First-principles data

formula; symmetry; system; functional; cell volume per atom [Å^3/atom]; measured
MgGa2N2F2; F-43m; -; SevenNet-0 (machine-learned potential); 12.7; -
BiS2; C2/m; -; MACE-MPA-0+D3(BJ) (machine-learned potential); 23.1; -
NbS2F; #38; -; vdW-DF-cx; 24.0; -
ordered Sn2.5Ge0.5C2; #44; -; PET-OMat-S (machine-learned potential); 18.5; -
CoNiSi4; #166; -; PET-MAD-S 1.6 (machine-learned potential); 12.6; -
RuCoNi2Al4; #166; -1.6% biaxial strain in the (0001) plane; PET-OMat-S (machine-learned potential); 12.1; -
CdS; #186; -; r²SCAN+D3(BJ); 25.0; CdS (F-43m): volume = 24.81 Å³/atom (diffraction)
ordered Hg0.8Zn0.2Se; #160; -1% uniaxial strain along [0001]; MACE-MPA-0 (machine-learned potential); 29.4; -